Computed values

Q: What does vdW-DF2 give for ordered CdS$_{0.5}$Se$_{0.5}$ [R3m] (+1.8% shear strain between [11-20] and [0001])?
A: The calculated smallest direct gap is 0.291 eV.

Task: estimate the PET-MAD-S 1.6+D3(BJ) (machine-learned potential) result for In3Ga3AlP7 [R3m].
Answer: shear modulus (Hill average) 39.47 GPa, Young's modulus (Hill average) 100.6 GPa, elastic constant C11 132.8 GPa, elastic constant C12 47.18 GPa, elastic constant C13 39.61 GPa and elastic constant C33 151.1 GPa

Q: What does PBE+D3(BJ) give for ordered GaP$_{0.5}$As$_{0.5}$ [P3m1]?
A: The calculated band gap is 0.85 eV.
As measured, GaP0.5As0.5 (alloy, F-43m) has a band gap of 2.0 eV (300 K).

Q: What does GW (G0W0@PBE) give for B1 AlN?
A: The calculated smallest direct gap is 7.160 eV.
Experimentally, AlN (F-43m) has a smallest direct gap of 5.93 eV (film, spectroscopic ellipsometry).

Task: estimate the MACE-MPA-0 (machine-learned potential) result for Ir$_2$PtCoSi$_4$ [Pm].
Answer: volume 14.1 Å³/atom

Q: What does PBE+D3 give for Li$_2$AuCl$_3$ [P$\bar{3}$m1]?
A: The electron effective mass is 0.50 m_e.

Task: estimate the DFT (LDA) result for Li$_2$RhIn [F$\bar{4}$3m] (at 5 GPa).
Answer: volume 13.9 Å³/atom

Task: estimate the PET-OMat-S+D3(BJ) (machine-learned potential) result for β-InSe.
Answer: volume 29.5 Å³/atom

Q: What does HSE06@PBE give for an isolated sheet of HfSSe (+0.8% biaxial strain in its plane)?
A: The electron affinity is 4.59 eV.

Task: estimate the DFT-PBEsol result for CoPdSbAs [Pmm2] (-1.2% biaxial strain in the (001) plane).
Answer: density of states within about 0.2 eV of the Fermi level 0.557 states/eV per atom, energy relative to the unstrained cell 2.614 meV/atom and mean in-plane stress, positive in tension -2.037 GPa

Q: What does SCAN give for ordered Sn$_{0.1}$Si$_{0.4}$Ge$_{0.5}$ [R3m] (-2.25% biaxial strain in the (0001) plane)?
A: The density of states within about 0.2 eV of the Fermi level is 0.085 states/eV per atom.

Task: estimate the DFT-PBEsol result for ordered Sc$_{0.75}$Ga$_{0.25}$N [C2/m] (on the lattice of Sc3InN4).
Answer: electron effective mass 0.35 m_e

Q: What does PET-MAD-S 1.6 (machine-learned potential) give for Sn$_2$GeSeTe$_2$ [P$\bar{3}$m1]?
A: The lowest optical phonon at the zone centre (negative if imaginary) is -51.08 cm⁻¹.

Task: estimate the MACE-MPA-0 (machine-learned potential) result for AlF3 [Pm-3m] (-0.75% biaxial strain in the (111) plane).
Answer: energy relative to the unstrained cell 0.916 meV/atom and mean in-plane stress, positive in tension -1.628 GPa

Task: estimate the PBEsol+D3(BJ) result for 3C-SiC [F$\bar{4}$3m] (+3.6% uniaxial strain along [110]).
Answer: calculated smallest direct gap 4.140 eV
Experimentally, unstrained SiC (3C, F-43m) has a smallest direct gap of 6.0 eV (298 K).

Q: What does revTPSS give for rock-salt AlSb [Fm-3m]?
A: The volume is 23.0 Å³/atom.
In the lab, AlSb (F-43m) shows a volume of 28.86 Å³/atom (diffraction).

Task: estimate the DFT-PBE result for ordered Sr$_{0.5}$Ca$_{0.5}$O [R$\bar{3}$m] (+1.2% uniaxial strain along [0001]).
Answer: mean transverse strain -0.262 %

Task: estimate the DFT-r2SCAN result for VMnAlC [P3m1] (P3m1 order with 33% unlike pairs) (remark: doubtful: it includes the strain energy of another functional's geometry).
Answer: energy relative to the P-6m2 order -6.016 meV/atom

Q: What does PET-OMAD-S+D3(BJ) (machine-learned potential) give for Al4P3As [R3m] (-0.5% uniaxial strain along [11-20])?
A: The energy relative to the unstrained cell is 0.197 meV/atom and the uniaxial stress, positive in tension is -0.589 GPa.

Task: estimate the PET-MAD-S 1.6 (machine-learned potential) result for TiMoSi$_2$ [Pmc2$_1$] (+1.5% biaxial strain in the (100) plane).
Answer: volume 14.4 Å³/atom

Q: What does MS2 give for an isolated sheet of MoTe$_2$?
A: The density of states within about 0.4 eV of the Fermi level is 0.247 states/eV per atom.

Q: What does r²SCAN+rVV10 give for WMoS$_2$Se$_2$ [P$\bar{6}$m2] (+3% biaxial strain in the (0001) plane, other dimensions held) (remark: doubtful: the gap is so narrow that the bands may be crossed or inverted)?
A: The calculated smallest direct gap is 0.373 eV.
Measurements on WMoS2Se2 (alloy, P63/mmc) find an optical gap of 1.74 eV (nanostructure, UV-Vis absorbance).

Task: estimate the PET-OMat-S (machine-learned potential) result for Fe3Ni3C2 [C2] (-3% uniaxial strain along [001]).
Answer: energy relative to the unstrained cell 5.257 meV/atom and uniaxial stress, positive in tension -5.599 GPa

Task: estimate the HSE06@PBE result for KNbO3 [Amm2].
Answer: calculated band gap 3.81 eV